{"formula": "Al2PAs", "sg": "R3m", "case": "+0.5% biaxial strain in the (0001) plane", "xc": "DFT-PBEsol", "lattice constant a [Å]": 3.963, "lattice constant c [Å]": 19.26, "density [g/cm³]": 3.041, "mean distance to the nearest neighbour [Å]": 2.397, "shortest distance from Al to its first shell of neighbours [Å]": 2.372, "longest distance from Al to its first shell of neighbours [Å]": 2.457}
{"formula": "Ga3AlP4", "sg": "P3m1", "case": "+1% uniaxial strain along [0001]", "xc": "DFT-PBEsol", "lattice constant a [Å]": 3.832, "lattice constant c [Å]": 12.77, "density [g/cm³]": 3.680, "mean distance to the nearest neighbour [Å]": 2.357, "shortest distance from P to its first shell of neighbours [Å]": 2.356, "longest distance from P to its first shell of neighbours [Å]": 2.389}
{"formula": "Au-Sn compound Au3Sn", "sg": "P-6m2, #187", "case": "under 2.5 GPa", "xc": "DFT (LDA)", "lattice constant a [Å]": 2.986, "lattice constant c [Å]": 9.416, "density [g/cm³]": 16.20, "mean distance to the nearest neighbour [Å]": 2.884, "shortest distance from Sn to its first shell of neighbours [Å]": 2.986, "longest distance from Sn to its first shell of neighbours [Å]": 2.987}
{"formula": "chromium iron cobalt oxide (Cr2FeCoO6)", "sg": "R3, #146", "case": "+0.5% (11-20) biaxial strain", "xc": "DFT-PBEsol", "lattice constant a [Å]": 4.910, "lattice constant c [Å]": 13.53, "density [g/cm³]": 5.580, "mean distance to the nearest neighbour [Å]": 1.917, "shortest distance from Co to its first shell of neighbours [Å]": 1.945, "longest distance from Co to its first shell of neighbours [Å]": 2.004}
{"formula": "epsilon-FeSi", "sg": "P213, #198", "case": "+1.6% axial strain in the [111] direction", "xc": "DFT-PBEsol", "lattice constant a [Å]": 4.420, "density [g/cm³]": 6.460, "mean distance to the nearest neighbour [Å]": 2.266, "shortest distance from Fe to its first shell of neighbours [Å]": 2.259, "longest distance from Fe to its first shell of neighbours [Å]": 2.741, "mean transverse strain [%]": -0.346, "experiment": "unstrained FeSi (FeSi type (B20), P213): a = 4.476 Å; unstrained FeSi (cubic, P213): density = 6.1 g/cm³ (298 K)"}
{"formula": "4H-Ge", "sg": "P63/mmc, #194", "xc": "DFT-PBEsol", "lattice constant a [Å]": 4.007, "lattice constant c [Å]": 13.13, "density [g/cm³]": 5.287, "mean distance to the nearest neighbour [Å]": 2.452, "shortest distance from Ge to its first shell of neighbours [Å]": 2.448, "longest distance from Ge to its first shell of neighbours [Å]": 2.472, "experiment": "a = 3.99, c = 13.107 Å (4-layer polytype, powder X-ray diffraction refinement); Ge (fcc, Fd-3m): density = 5.32 g/cm³ (293 K)"}
{"formula": "Hg2SeTe", "sg": "P3m1", "xc": "DFT-PBE", "lattice constant a [Å]": 4.571, "lattice constant c [Å]": 7.488, "density [g/cm³]": 7.447, "mean distance to the nearest neighbour [Å]": 2.761}
{"formula": "hafnium titanium oxide (HfTiO4)", "sg": "P21, #4", "case": "-0.75% (001) biaxial strain", "xc": "DFT-PBEsol", "lattice constant a [Å]": 4.896, "lattice constant b [Å]": 4.987, "lattice constant c [Å]": 5.134, "density [g/cm³]": 7.793, "mean distance to the nearest neighbour [Å]": 1.977, "shortest distance from Hf to its first shell of neighbours [Å]": 2.015, "experiment": "unstrained HfTiO4 (Pbcn): density = 7.21 g/cm³"}
{"formula": "HfZr3S2Se6", "sg": "Pm, #6", "xc": "PBE+D3(BJ)", "lattice constant a [Å]": 6.411, "lattice constant b [Å]": 3.707, "lattice constant c [Å]": 11.98, "density [g/cm³]": 5.773, "mean distance to the nearest neighbour [Å]": 2.612, "β of the conventional cell [°]": 90.02}
{"formula": "potassium niobium hydride (KNbH3)", "sg": "Pm-3m, #221", "case": "+1% (111) biaxial strain", "xc": "DFT-PBE", "lattice constant a [Å]": 4.004, "density [g/cm³]": 3.494, "mean distance to the nearest neighbour [Å]": 2.165, "shortest distance from H to its first shell of neighbours [Å]": 2.002, "longest distance from H to its first shell of neighbours [Å]": 2.002, "strain normal to the (111) plane [%]": -0.501}
{"formula": "MoReS2Se2", "sg": "P3m1, #156", "xc": "PBE+D3(BJ)", "lattice constant a [Å]": 3.184, "lattice constant c [Å]": 24.75, "density [g/cm³]": 7.707, "mean distance to the nearest neighbour [Å]": 2.437}
{"formula": "CrF3", "sg": "R-3c", "case": "+3.6% biaxial strain in the (0001) plane", "xc": "DFT-PBEsol", "lattice constant a [Å]": 5.112, "lattice constant c [Å]": 12.91, "density [g/cm³]": 3.717, "mean distance to the nearest neighbour [Å]": 1.909, "shortest distance from F to its first shell of neighbours [Å]": 1.909, "longest distance from F to its first shell of neighbours [Å]": 1.909, "experiment": "unstrained CrF3 (R-3c): a = 4.986, c = 13.214 Å (time-of-flight neutron powder diffraction); unstrained CrF3 (rhombohedral, R-3c): density = 3.8 g/cm³"}
{"formula": "NbMoCN", "sg": "P3m1, #156", "case": "+3% axial strain in the [1-100] direction", "xc": "DFT-PBEsol", "lattice constant a [Å]": 2.963, "lattice constant c [Å]": 5.719, "density [g/cm³]": 8.377, "mean distance to the nearest neighbour [Å]": 2.195, "shortest distance from Nb to its first shell of neighbours [Å]": 2.216, "longest distance from Nb to its first shell of neighbours [Å]": 2.259}
{"formula": "Zr6CN3", "sg": "R3, #146", "case": "-3% (0001) biaxial strain", "xc": "DFT-r2SCAN", "lattice constant a [Å]": 5.504, "lattice constant c [Å]": 16.15, "density [g/cm³]": 7.068, "mean distance to the nearest neighbour [Å]": 2.249, "shortest distance from Zr to its first shell of neighbours [Å]": 2.244, "longest distance from Zr to its first shell of neighbours [Å]": 2.297}
{"formula": "hafnium zirconium silicide (HfZrSi3)", "sg": "Cc, #9", "xc": "DFT-r2SCAN", "lattice constant a [Å]": 5.496, "lattice constant b [Å]": 13.29, "lattice constant c [Å]": 5.216, "density [g/cm³]": 7.244, "mean distance to the nearest neighbour [Å]": 2.574, "β of the conventional cell [°]": 121.5}
{"formula": "hcp Al", "sg": "P63/mmc, #194", "case": "-2.4% (0001) biaxial strain", "xc": "DFT-PBE", "lattice constant a [Å]": 2.788, "lattice constant c [Å]": 4.823, "density [g/cm³]": 2.759, "mean distance to the nearest neighbour [Å]": 2.788, "shortest distance from Al to its first shell of neighbours [Å]": 2.788, "longest distance from Al to its first shell of neighbours [Å]": 2.899, "experiment": "unstrained Al (fcc, Fm-3m): density = 2.71 g/cm³ (293 K)"}
{"formula": "zirconium titanium silicide (ZrTiSi4)", "sg": "Amm2, #38", "case": "+0.5% (001) biaxial strain", "xc": "DFT-PBE", "lattice constant a [Å]": 3.647, "lattice constant b [Å]": 3.640, "lattice constant c [Å]": 14.18, "density [g/cm³]": 4.437, "mean distance to the nearest neighbour [Å]": 2.554, "shortest distance from Ti to its first shell of neighbours [Å]": 2.633}
{"formula": "Te2MoO9", "sg": "P-3m1", "xc": "DFT-PBE", "remark": "doubtful", "lattice constant a [Å]": 5.391, "lattice constant c [Å]": 6.598, "mean distance from the Te site to its 6 nearest neighbours [Å]": 1.909}
{"formula": "Sc-V-Zn compound ScVZn2", "sg": "P4/mmm, #123", "xc": "DFT-PBEsol", "lattice constant a [Å]": 3.227, "lattice constant c [Å]": 6.035, "density [g/cm³]": 5.990, "mean distance to the nearest neighbour [Å]": 2.690, "shortest distance from V to its first shell of neighbours [Å]": 2.640, "longest distance from V to its first shell of neighbours [Å]": 2.640}
{"formula": "Sn5S2SeTe2", "sg": "I4mm, #107", "case": "under 4.5 GPa", "xc": "DFT-PBE", "lattice constant a [Å]": 4.225, "lattice constant c [Å]": 30.07, "density [g/cm³]": 6.136, "mean distance to the nearest neighbour [Å]": 2.826, "shortest distance from Te to its first shell of neighbours [Å]": 2.969, "longest distance from Te to its first shell of neighbours [Å]": 3.200}
{"formula": "PbSnPF", "sg": "Amm2, #38", "case": "under 2 GPa", "xc": "DFT-PBEsol", "lattice constant a [Å]": 3.739, "lattice constant b [Å]": 3.715, "lattice constant c [Å]": 12.27, "density [g/cm³]": 7.323, "mean distance to the nearest neighbour [Å]": 2.596, "shortest distance from P to its first shell of neighbours [Å]": 2.483}
{"formula": "lanthanum tantalum oxide (LaTaO4)", "sg": "Cmc21, #36", "case": "+3% (001) biaxial strain", "xc": "DFT-PBE", "lattice constant a [Å]": 4.091, "lattice constant b [Å]": 15.44, "lattice constant c [Å]": 5.539, "density [g/cm³]": 7.285, "mean distance to the nearest neighbour [Å]": 2.054, "shortest distance from O to its first shell of neighbours [Å]": 1.924, "experiment": "LaTaO4 (Cmc21): a = 3.946, b = 14.706, c = 5.664 Å (diffraction, on the paper's own axes)"}
{"formula": "MgCuZn", "sg": "Imma", "case": "+1% uniaxial strain along [100]", "xc": "DFT-PBEsol", "lattice constant a [Å]": 5.044, "lattice constant b [Å]": 5.038, "lattice constant c [Å]": 6.998, "density [g/cm³]": 5.724, "mean distance to the nearest neighbour [Å]": 2.627, "shortest distance from Mg to its first shell of neighbours [Å]": 2.887}
{"formula": "Cd5ZnS3Se3", "sg": "P3m1", "xc": "DFT-PBEsol", "lattice constant a [Å]": 4.150, "lattice constant c [Å]": 20.42, "density [g/cm³]": 5.236, "mean distance to the nearest neighbour [Å]": 2.513}